Simulation summary

crystal	space group	method	average volume per atom [Å³/atom]	observed
KCaMoS3	C2/m	DFT (r2SCAN)	27	-
UMn2Si2	I4/mmm	DFT (r2SCAN)	17	volume 15.75 Å³/atom (diffraction)